Simulation summary

| Compound | Case | Functional | Volume per atom [Å3/atom] | experiment |
|---|---|---|---|---|
| B1 zirconium carbide | under biaxial strain of -1.5% in the (110) plane | PBEsol | 12.4 | unstrained ZrC (Fm-3m): volume = 12.98 Å³/atom (298 K, diffraction) |